Calculated properties

With PBEsol, we obtain for TaSbO5 [Pm] (biaxially strained by -4.5% in the (001) plane) a lowest optical phonon at the zone centre (negative if imaginary) of 83.87 cm⁻¹, a mean electronic relative permittivity of 4.680 and a long-wavelength refractive index (mean over directions) of 2.163.
With PBE, we obtain for In2AsSb [P-4m2] a volume of 33 Å³/atom.
With PBEsol, we obtain for PdPtSi2 [P2_1/m] ([100] axis strained uniaxially by -0.5%) a volume of 15 Å³/atom.
Calculations on PtCo5Ti4 [P4/mmm] (biaxially strained by +2% in the (001) plane) with PBE yield a strain normal to the (001) plane of -1.643 %.
With SevenNet-0 (machine-learned potential), we obtain for Hf2Zr4CN5 [P3m1] a formation energy of -1.6 eV/atom.
Calculations on ScRh3Co3P4 [Pm] (-3.6% uniaxial strain along [010]) with PBEsol yield a lattice constant a of 6.750 Å, a lattice constant b of 3.421 Å, a lattice constant c of 6.729 Å, a density of 8.050 g/cm³, a mean distance to the nearest neighbour of 2.285 Å and a shortest distance from Co to its first shell of neighbours of 2.186 Å.
Calculations on PbSi5Ge4C2 [Cm] (biaxially strained by +1.5% in the (001) plane) with PET-OMat-S (machine-learned potential) yield a volume of 20 Å³/atom.
Calculations on CuAu-I ordered GaInAs2 with PBEsol yield a lattice constant a of 4.148 Å, a lattice constant c of 5.903 Å, a density of 5.467 g/cm³, a mean distance to the nearest neighbour of 2.513 Å, a shortest distance from As to its first shell of neighbours of 2.480 Å and a longest distance from As to its first shell of neighbours of 2.615 Å.
Calculations on GaAlAs2 [P3m1] with SCAN yield a volume of 23 Å³/atom.
Calculations on VGaCSi [P3m1] with LDA yield a net magnetic moment of 0.1 μB/atom.
With r2SCAN, we obtain for Ti2CaSrO6 [Cmmm] (biaxially strained by +2% in the (001) plane) (remark: doubtful) an energy relative to the unstrained cell of 9.188 meV/atom.
With AM05, we obtain for Ti3CrMo2N6 [P-6] a density of states within about 0.4 eV of the Fermi level of 0.307 states/eV per atom and a largest spin moment on one atom of 0.066 μB.
Calculations on NbScY2 [Pmm2] with PBEsol yield a volume of 25 Å³/atom.
With LDA, we obtain for CoMnO3 [R-3] (remark: not the ground state) a net magnetic moment of 1.2 μB/atom. In the lab, it shows a saturation moment per atom of 0.14 μB (ilmenite, approximate, per formula unit).
With r2SCAN, we obtain for ZnHg2Se3 [I-4m2] a volume of 27 Å³/atom.
With SevenNet-0 (machine-learned potential), we obtain for Ga6AsSb5 [P3m1] a shear modulus (Hill average) of 17.24 GPa, a Young's modulus (Hill average) of 45.58 GPa, an elastic constant C11 of 67.22 GPa, an elastic constant C12 of 31.22 GPa, an elastic constant C13 of 29.15 GPa and an elastic constant C33 of 70.60 GPa.
Calculations on PtLaSb [F-43m] with WC yield a calculated smallest direct gap of 0.422 eV.
With PBEsol, we obtain for CoZnOTe [P3m1] a formation energy of -0.2 eV/atom.
With PBEsol, we obtain for K2PdF6 [Fm-3m] (remark: doubtful) a hole mass (harmonic mean over directions) of 4.879 m_e.
Calculations on MnFe2Ni3 [P4/mmm] with MACE-MPA-0 (machine-learned potential) yield a bulk modulus of 143 GPa.
Calculations on Ta2Nb2C3Si [R3m] (+1.5% uniaxial strain along [0001]) with PBE yield a density of states within about 0.2 eV of the Fermi level of 0.498 states/eV per atom.
Calculations on cubic TaN with PBEsol yield a volume of 10 Å³/atom. Measurements on TaN (P6/mmm) find a volume of 11.28 Å³/atom (diffraction).
Calculations on SnAu2Sc2 [P4/mbm] with PBE yield a formation energy of -0.8 eV/atom.
Calculations on Ga3PSb2 [Imm2] (-1.2% biaxial strain in the (010) plane) with MACE-MPA-0 (machine-learned potential) yield a lowest optical phonon at the zone centre (negative if imaginary) of 59.29 cm⁻¹.